Calculated properties

crystal & symmetry & theory & remark & result & lab value \\
\hline
α-MgH2 & P42/mnm, no. 136 & r2SCANh & - & lattice parameter along the a axis 4.478 Å; cell length c 2.994 Å & a = 4.501, c = 3.01 Å (α, rutile) \\
B2 ScAg & Pm-3m, no. 221 & RPBE & - & lattice parameter along the a axis 3.479 Å & a = 3.412 Å (experimental lattice constant quoted from earlier work) \\
wurtzite-stannite Cu2CdSiS4 & - & r2SCAN+D4 & - & lattice parameter along the a axis 7.579 Å; b-axis length 6.411 Å; cell length c 6.216 Å & a = 7.609, b = 6.481, c = 6.249 Å (single crystal, 296 K, single-crystal XRD, on the paper's own axes) \\
barium strontium titanium oxide Ba3Sr2Ti5O15 & C2/m, no. 12 & LAK & - & lattice parameter along the a axis 16.927 Å; b-axis length 5.647 Å; cell length c 6.916 Å; unit cell parameter beta 105.80 deg & - \\
L12 Cu3Au & - & revPBE+D3 & - & lattice parameter along the a axis 3.689 Å & a = 3.743 Å (L1_2, 293 K) \\
NbRh3 & Pm-3m & revPBE & - & lattice parameter along the a axis 3.907 Å & a = 3.857 Å (diffraction) \\
monazite-type SrSeO4 & - & r2SCAN & - & lattice parameter along the a axis 6.871 Å; b-axis length 7.355 Å; cell length c 8.665 Å; unit cell parameter beta 127.03 deg & b = 7.34 Å (single crystal, single-crystal X-ray diffraction, on the paper's own axes) \\
pyrochlore Yb2Ti2O7 & - & MS2 & - & lattice parameter along the a axis 10.026 Å & a = 10.034 Å (293 K, diffraction) \\
1T-GeI2 & - & revTPSS & it relaxed far from the starting structure & lattice parameter along the a axis 4.250 Å; cell length c 8.821 Å & a = 4.249, c = 6.833 Å (hexagonal, single crystal) \\
Sn4As3 & R-3m & vdW-DF2 & - & lattice parameter along the a axis 4.320 Å; cell length c 39.584 Å & a = 4.09, c = 36.06 Å (laitakarite type) \\
benitoite-type BaTiSi3O9 & - & vdW-DF2 & - & lattice parameter along the a axis 6.778 Å; cell length c 9.949 Å & a = 6.61, c = 9.72 Å (benitoite) \\
zircon-type HoVO4 & - & PBE+D3 & - & lattice parameter along the a axis 7.111 Å; cell length c 6.265 Å & a = 7.122, c = 6.289 Å (tetragonal zircon type, 300 K, powder XRD) \\
rock-salt ThC & - & revPBE & - & lattice parameter along the a axis 5.369 Å & a = 5.34 Å (fcc) \\
half-Heusler MnPtSn & - & PBE+D3 & - & lattice parameter along the a axis 6.148 Å & a = 6.25 Å (cubic half-Heusler, 300 K, powder XRD) \\
calcium tantalum oxide CaTa4O11 & P6322, no. 182 & SCAN & - & lattice parameter along the a axis 6.206 Å; cell length c 12.245 Å & a = 6.213, c = 12.265 Å (diffraction) \\
Pb4Ga4GeS12 & P-421c, no. 114 & HSEsol & - & lattice parameter along the a axis 12.650 Å; cell length c 6.088 Å & a = 12.673, c = 6.128 Å (tetragonal) \\